Simulation summary

| crystal | symmetry | system | functional | remark | result | observed |
|---|---|---|---|---|---|---|
| Ti3CN2 | C2/m | - | PET-OMat-S (machine-learned potential) | - | ΔEf -1.51 eV/atom | - |
| Fe4RhCo3 | P4/mmm | - | MACE-MPA-0 (machine-learned potential) | - | average volume per atom 12.2 Å3/atom | - |
| intermetallic MoRu | P-6m2 | +0.8% (0001) biaxial strain | PBEsol | - | frequency of the lowest Γ-point optical mode (negative values denote imaginary frequencies) 137.2 cm⁻¹ | - |
| Sn2InTaO6 | P4/mmm | on the lattice of Pb2InTaO6 | HSE06@PBE | - | calculated electronic band gap 2.74 eV | - |
| titanium tantalum nitride TiTaN | Cmmm | - | PBE | - | distance from tantalum to the furthest atom in its first coordination sphere 2.169 Å | - |
| intermetallic PtCuAl2 | P2/m | +3% (001) biaxial strain | PBEsol | - | calculated electronic band gap 0.00 eV | - |
| SnSSe | Cc | +1.6% [010] uniaxial strain, lateral dimensions fixed | r²SCAN | - | electron effective mass 0.34 m0 | - |
| yttrium scandium indium nitride YScIn2N4 | Pmmm | - | PBEsol | doubtful: the gap is so narrow that the bands may be crossed or inverted | calculated electronic band gap 0.02 eV | - |
| cubic perovskite PbHfO3 | - | relaxed from Pm-3m | SevenNet-0 (machine-learned potential) | - | average volume per atom 14.4 Å3/atom | PbHfO3 (Pbam): volume = 14.12 Å³/atom (diffraction) |
| intermetallic CoMo | Pm-3m | in the WMo lattice | AM05 | doubtful | mean carrier speed at the Fermi energy 2.796 10⁵ m/s | - |
| CsSnClI2 | Pmmm | - | PBEsol0 | - | calculated electronic band gap 3.02 eV | - |
| Ta3Nb3C2N4 | Pm | -1% (010) biaxial strain | PBE | - | distance from tantalum to the furthest atom in its first coordination sphere 2.187 Å; out-of-plane strain normal to (010) 0.446 % | - |
| intermetallic Nb2CuAl | Pmmm | - | rev-vdW-DF2 | - | ΔEf -0.12 eV/atom | - |
| Mg3S2Se | Immm | - | MACE-MPA-0 (machine-learned potential) | - | ΔEf -1.36 eV/atom | - |
| hafnium tungsten titanium oxide Hf2WTiO8 | C2/m | - | PET-MAD-S 1.6 (machine-learned potential) | - | bulk modulus K 222 GPa | - |
| NbWCN | P3m1 | - | PBE | - | average volume per atom 10.9 Å3/atom | - |
| magnesium antimonide Mg3Sb2 | Pn-3m | - | SevenNet-0 (machine-learned potential) | - | ΔEf -0.28 eV/atom | Mg3Sb2 (P-3m1): formation enthalpy = -68.1 kcal/mol |
| HfZrBi2ICl | - | 2D form | optB88-vdW | - | work function 4.45 eV | - |
| Ag2Mn2Ge2O7 | Ama2 | - | r²SCAN | - | net magnetic moment μ 0.00 μB per atom | - |
| fcc Ir | Fm-3m | - | PBE | - | bulk modulus K 351 GPa | bulk modulus = 341 GPa (fcc, 300 K, neon pressure medium, to 70 GPa, XRD compression) |
| barium titanium tin oxide Ba2TiSnO6 | Amm2 | +0.8% strain applied along the [100] axis | PBEsol | - | unit-cell edge length a 8.107 Å; lattice parameter b 5.756 Å; c-axis lattice parameter 5.777 Å; ρ 6.619 g/cm^3; average nearest-neighbor distance 2.123 Å; distance from tin to the closest atom in its first coordination shell 2.036 Å | - |
| Mg3Zn5Te8 | Pmm2 | Pmm2 order with 54% unlike pairs | r²SCAN | - | average volume per atom 30.5 Å3/atom | - |
| NaTl-type LiCd | Fd-3m | - | PBE | - | D(E) averaged from about 0.2 eV below to about 0.2 eV above EF 0.326 states/eV per atom; mean carrier speed at the Fermi energy 10.39 10⁵ m/s | - |
| Ge4SSe3 | Pm | +0.5% strain applied along the [001] axis | HSE06@PBE | - | calculated lowest direct bandgap 1.434 eV | - |
| thallium bismuth sulfide TlBiS2 | P63/mmc | - | HSE06 | - | calculated electronic band gap 0.85 eV | TlBiS2 (R-3m): band gap = 0.4 eV |
| W2SeTe3 | P3m1 | -1.2% strain applied along the [11-20] axis | rev-vdW-DF2 | - | unit-cell edge length a 3.480 Å; c-axis lattice parameter 13.90 Å; ρ 9.514 g/cm^3; average nearest-neighbor distance 2.676 Å; distance from selenium to the closest atom in its first coordination shell 2.567 Å; distance from selenium to the furthest atom in its first coordination sphere 2.575 Å | - |
| In4P3Sb | P3m1 | - | LAK | doubtful: it includes the strain energy of another functional's geometry | ΔEf -0.37 eV/atom | - |
| intermetallic AuMgPt4 | P-6 | - | SevenNet-0 (machine-learned potential) | without LO-TO splitting | highest Γ-point phonon frequency 250 cm⁻¹ | - |
| Cd3Ga2SnO8 | Cm | +2.4% biaxial strain in the (001) plane, other dimensions held | r2SCAN+rVV10 | doubtful | hole conductivity effective mass (directional harmonic mean) 2.058 m0 | - |
| lanthanum tantalum oxide La2Ta2O9 | C2/m | - | r2SCAN+rVV10 | doubtful: it includes the strain energy of another functional's geometry | ΔEf -3.14 eV/atom | - |
| hcp Al | - | - | SevenNet-0 (machine-learned potential) | - | average volume per atom 16.5 Å3/atom | Al (Fm-3m): volume = 16.41 Å³/atom (diffraction) |
| HfZrN2O | Cm | +1.5% (010) biaxial strain | PBEsol | - | hole conductivity effective mass (directional harmonic mean) 0.903 m0; E_strain 7.005 meV per atom; mean in-plane normal stress in the tension-positive convention 6.513 GPa | - |